Nb2GaC (R-3m)
functional: SCAN
computed band gap: 0.0 eV

CoPt2Sn (P4/mmm)
functional: PET-OMat-S (machine-learned potential)
remark: not the ground state
bulk modulus: 165 GPa

In<sub>4</sub>Al<sub>3</sub>As<sub>2</sub>P<sub>5</sub> (R3m, no. 160)
functional: PBEsol
bulk modulus: 71 GPa

Sb2SSeTe (P2_1/m), (010) biaxial strain, ε = +3%
functional: rVV10
remark: doubtful: the gap is so narrow that the bands may be crossed or inverted
computed smallest direct gap: 0.310 eV

AuSn<sub>2</sub> (R-3m, no. 166)
functional: MACE-MPA-0 (machine-learned potential)
remark: doubtful: it relaxed to a cell whose proportions differ from the given one's by over 8%
volume: 26 Å³ per atom
observed: AuSn2 (Pbca): volume = 23.72 Å³/atom (diffraction)

CdAlSbTe (R3m, no. 160), on the lattice of ZnAlSbTe
functional: r2SCAN
mean distance to the nearest neighbour: 2.614 Å
mean distance from the Cd site to its 4 nearest neighbours: 2.728 Å

Ga2AlNP2 (I-4m2), -1.5% uniaxial strain along [001]
functional: r2SCAN+rVV10
energy relative to the unstrained cell: 1.348 meV/atom
uniaxial stress, positive in tension: -1.611 GPa

W<sub>7</sub>Ir (C2/m, no. 12)
functional: PBEsol
bulk modulus: 326 GPa

ReAlPb (I4mm, no. 107)
functional: PET-OMat-S (machine-learned potential)
remark: without LO-TO splitting
highest zone-center phonon: 305 cm⁻¹

antifluorite Li<sub>2</sub>O, +0.5% uniaxial strain along [001]
functional: PBEsol+D3(BJ)
energy relative to the unstrained cell: 0.123 meV/atom
uniaxial stress, positive in tension: 1.015 GPa

Na<sub>4</sub>Ni<sub>5</sub>Pd (Cm, no. 8)
functional: r2SCAN
remark: doubtful
volume: 18 Å³ per atom

GaAl4As5 (Cm)
functional: HISS
computed smallest direct gap: 2.924 eV
hole mass (harmonic mean over directions): 0.245 m_e